First-principles data

β′-MoO3 (P21/c) by PBEsol -> atomic volume 13.6 Å3/atom [observed: volume = 13.18 Å³/atom (diffraction)]
hexagonal PtAu3 (P-6m2, No. 187) by PBEsol -> e-ph resistivity at 300 K (I ∥ ab) 3.910 μΩ·cm, e-ph resistivity at 300 K (I ∥ c) 5.206 μΩ·cm, λ 0.229, electronic MFP λ_e (T = 300 K) 25.02 nm
trigonal InAl2P2Sb (P3m1, No. 156) by LDA -> E_form -0.26 eV per atom
orthorhombic AuSnSb2 (Cmmm, No. 65) by HSE06 -> computed band gap 0.00 eV
tetragonal CuGeP2 (I-42d, No. 122), biaxially strained by -1% in the (001) plane by LDA -> mean density of states in a window of roughly ±0.2 eV centred on E_F 0.465 states/eV per atom, energy difference ΔE with respect to the unstrained lattice 1.175 meV/atom, mean biaxial stress (tension positive) -1.016 GPa
tetragonal Ba2Sr2Bi2O (I4/mmm, No. 139) by PBEsol+D3 -> Debye temperature (elastic) 190.8 K
trigonal BaV2PdO8 (P-3, No. 147) by PBEsol -> E_form -2.09 eV per atom
In4AlN3Sb2 (Cm) by GAM (remark: doubtful: it includes the strain energy of another functional's geometry) -> E_form 0.34 eV per atom
tetragonal ZrTiZn (P4/nmm, No. 129) by r²SCAN-L -> E_form -0.16 eV per atom
hafnon (HfSiO4) by DSH -> computed band gap 8.64 eV [observed: HfSiO4 (amorphous): band gap = 6.0 eV]
monoclinic Ba2BiSbO6, uniaxial strain ε = +3% along [100] by r2SCAN -> computed band gap 2.15 eV
orthorhombic Mn2GeSe4 (Cmmm, No. 65) by TM (remark: not the ground state; doubtful: it includes the strain energy of another functional's geometry) -> E_form -0.36 eV per atom
ZrNb (P4/nmm) by rev-vdW-DF2 -> mean density of states in a window of roughly ±0.2 eV centred on E_F 1.452 states/eV per atom, mean Fermi velocity ⟨v_F⟩ 3.869 10⁵ m/s
monoclinic ScMo5 (C2/m, No. 12), biaxially strained by +0.75% in the (001) plane by r²SCAN+SOC -> atomic volume 16.4 Å3/atom
Cd4Mg2Se5Te (Cm) by BLYP+D3(BJ) -> electron effective mass m* 0.12 m₀
orthorhombic HfTi2Cu2NiAl3 (Amm2, No. 38) by MACE-MPA-0 (machine-learned potential) -> arithmetic mean of the Voigt and Reuss shear moduli 57.09 GPa, Young's modulus (Voigt–Reuss–Hill average) 149.0 GPa, Poisson's ratio (Voigt–Reuss–Hill average) 0.305, polycrystalline longitudinal sound velocity 5.556 km s⁻¹, transverse wave speed c_T in a polycrystalline solid 2.943 km s⁻¹, Debye temperature (elastic) 395.9 K